Simulation summary

## CaMgScWO₆ in No. 8
r2SCAN+D3(BJ) results
calculated energy band gap: 0.00 eV

## Zn4SSeTe2 in Amm2
Stillinger-Weber (force field) results
wavenumber of the lowest-lying optical phonon at the Brillouin zone centre (negative if imaginary): 70.61 cm^-1

## NiAlIn in No. 216
MS2 results
remark: doubtful
N(E) within ~0.4 eV of EF: 0.399 states/eV per atom

## La₂CuAl₇ in No. 99
DFT-HSE06 results
calculated energy band gap: 0.00 eV

## Sr₂OIBr in No. 46, +1.5% biaxial (100) strain at constant perpendicular cell length
DFT-HSE06 results
calculated energy band gap: 4.61 eV

## NaAlTe₂ in No. 122
DFT-HSE06 results
remark: without LO-TO splitting
highest phonon wavenumber at q = 0 (without LO–TO splitting): 332 cm^-1

## Ga₅P₃As₂ in No. 160
PET-MAD-S 1.6 (machine-learned potential) results
E_f: -0.48 eV atom⁻¹

## monoclinic AgCNS, [010]–[100] shear strain: +4.5%
PET-OMat-S (machine-learned potential) results
elastic strain energy: 0.591 meV per atom
shear stress component: 0.199 GPa

## YCu₃Al₂ in No. 191
DFT-PBEsol results
bulk modulus B: 112 GPa

## Al3GaSb2Bi2 in Fmm2, -3% uniaxial strain along [010]
PET-OMat-S (machine-learned potential) results
elastic strain energy: 6.413 meV per atom
applied uniaxial stress (σ > 0 for tension): -2.152 GPa

## BaSrZr₂O₆ in No. 44
rSCAN results
remark: doubtful: it includes the strain energy of another functional's geometry
E_f: -3.64 eV atom⁻¹

## CaC2-type BaO₂
DFT-PBEsol results
remark: without LO-TO splitting
highest phonon wavenumber at q = 0 (without LO–TO splitting): 919 cm^-1
expt.: highest zone-centre phonon 843 cm⁻¹ (powder, Raman)

## PtRhSi in No. 216
DFT (LDA) results
N(E) within ~0.2 eV of EF: 0.322 states/eV per atom
mean magnitude of the group velocity on the Fermi surface: 9.046 10⁵ m/s

## WCo₄Al₃ in No. 139
DFT-r2SCAN results
mean atomic volume: 12.0 A^3/atom

## ZnInGaS3Te in P1
WC results
hole conductivity effective mass (directional harmonic mean): 0.341 m_e

## Ba2SrSnO in P4/mmm
DFT-HSE06 results
remark: doubtful: it includes the strain energy of another functional's geometry
Ba₃SnO–Sr₃SnO mixing energy (Pm-3m endmembers as reference): 17.48 meV per atom